Calculated properties

PBEsol predicts that the (110) surface of Sc5GaTe4 (I4/m) (12.9 Å film) has a surface energy per unit area of 0.61 J/m^2.
r2SCAN predicts that O4SiZn2 (I-42d) has a median ħω of optical transitions of 11.63 eV.
HSE06 predicts that the barium nickel vanadium oxide BaNi2V2O8 (R-3) has a calculated widest gap in the density of states around E_F of 4.294 eV, a calculated gap between the highest occupied and lowest unoccupied levels of 4.294 eV and a maximum local spin moment of 1.731 μ_B. When it is measured, the ordered moment is 1.55 μB (for Ni, at 8 K, by neutron diffraction, on a powder).
PBEsol+D3(BJ) gives the (11-20) surface of sodium cadmium phosphide NaCd4P3 (R-3m) (4.3 Å film) a calculated lowest direct bandgap of 0.920 eV.
r2SCAN+rVV10 predicts that a Fe atom occupying a Rh lattice site (FeRh) in TaRhCu4 intermetallic (F-43m) (1 in 4) has an electronic density of states near the Fermi level (within about 0.4 eV) of 0.499 states/eV per atom, a spin polarisation in the vicinity of the Fermi level of -16.01 %, a total spin moment per cell of 1.142 μ_B and a maximum local spin moment of 2.653 μ_B.
r2SCAN gives the (110) surface of MgY2Au intermetallic (P4/mmm) (7.8 Å film) an electronic density of states near the Fermi level (within about 0.2 eV) of 0.926 states/eV per atom.
LDA gives a neutral In vacancy defect (VIn) (site 3 of 3) in ordered InAs0.4Sb0.6 (C2/m) (30-atom cell) an electronic density of states near the Fermi level (within about 0.4 eV) of 0.476 states/eV per atom.
PBEsol predicts that a N atom occupying a P lattice site (NP) in chalcopyrite CdP2Si (1 in 16) has a calculated widest gap in the density of states around E_F of 1.009 eV and a calculated gap between the highest occupied and lowest unoccupied levels of 1.009 eV. Experiment gives undoped CdP2Si (chalcopyrite, I-42d) a band gap of 2.1 eV (77 K, pseudodirect).
vdW-DF gives PtAuAg10 intermetallic (Cm) (remark: doubtful: it includes the strain energy of another functional's geometry) a ΔH_mix relative to AuAg5 (Amm2) and PtAg5 (Amm2) of -3.601 meV per atom.
SevenNet-0 (machine-learned potential) predicts that TiAuAl (Cmcm) has a G_H of 34.10 GPa, an E_VRH of 94.84 GPa, a Poisson's ratio (Voigt–Reuss–Hill average) of 0.391, a longitudinal wave speed c_L in a polycrystal of 4.556 km/s, a S-wave velocity of the polycrystalline material of 1.931 km/s and an elastic-constant Debye temperature T_D of 255.6 K.
HSE06 predicts that AsMoNb5P7Ta2 (P1) (far pair) (remark: doubtful: it includes the strain energy of another functional's geometry) has an energy of the pair relative to the two isolated defects of -0.059 eV.
r2SCAN gives the hafnium niobium titanium carbide Hf2Nb2Ti3C7 (R-3m) an electronic density of states near the Fermi level (within about 0.4 eV) of 0.200 states/eV per atom.
PBEsol gives a neutral As vacancy (site 3 of 3) in InAl6P4As3 (R3m) (42-atom cell, from the pure elements) (remark: doubtful: it relaxed to a cell whose proportions differ from the given one's by over 8%) a defect formation energy of 3.78 eV.
vdW-DF2 gives the vanadium aluminum oxide VAlO3 (P2_1/m) (remark: not the ground state; doubtful: the gap is so narrow that the bands may be inverted) a directionally averaged hole effective mass (harmonic mean) of 1.893 m0.
HSE06 predicts that a Li atom occupying a Mg lattice site (LiMg) in MgNi2In intermetallic (P4/mmm) (1 in 8) (remark: doubtful: it relaxed to a cell whose proportions differ from the given one's by over 8%) has a ΔE_sub of 0.48 eV.
PBEsol predicts that a neutral Ti antisite on the Mo site (TiMo) in Ti2MoAu intermetallic (P4/mmm) (32-atom cell, from the pure elements) has a defect formation energy of 0.40 eV.
BLYP gives the (010) surface of Zr2NiCu intermetallic (P2_1/m) (8.3 Å film) an electronic density of states near the Fermi level (within about 0.2 eV) of 1.005 states/eV per atom.
HSE06 predicts that a neutral P vacancy defect (VP) (site 1 of 2) in ordered InP0.75As0.25 (P-4m2) (32-atom cell, from the pure elements) (remark: doubtful: it includes the strain energy of another functional's geometry) has a defect formation energy of 2.89 eV.
PBEsol gives C substituting for N (site 1 of 3) in YSc3In2N6 (C2) (1 in 18) a calculated widest gap in the density of states around E_F of 1.166 eV and a calculated gap between the highest occupied and lowest unoccupied levels of 0.000 eV.
r2SCAN predicts that Hf substituting for La (3-fold site) in La5Ru2Zn (Fmmm) (1 in 20) has a ΔE_sub of 0.58 eV.
LDA predicts that a neutral Ti-on-Mo antisite in TiMoN2 (P63/mmc) (32-atom cell, from the pure elements) (remark: doubtful: it includes the strain energy of another functional's geometry) has a defect formation energy of -2.42 eV.
TM gives MnSb4Se7 (C2/m) (remark: not the ground state) a calculated widest gap in the density of states around E_F of 0.318 eV and a calculated gap between the highest occupied and lowest unoccupied levels of 0.318 eV.
PBEsol gives Pb substituting for Tl (site 2 of 2) in AuTlSb (Pna21) (1 in 8) a ΔE_sub of 0.18 eV.
HSE06 gives an Y atom occupying a Sc lattice site (YSc) in ScCuIn intermetallic (P6_3/mmc) (1 in 12) an electronic density of states near the Fermi level (within about 0.4 eV) of 0.508 states/eV per atom.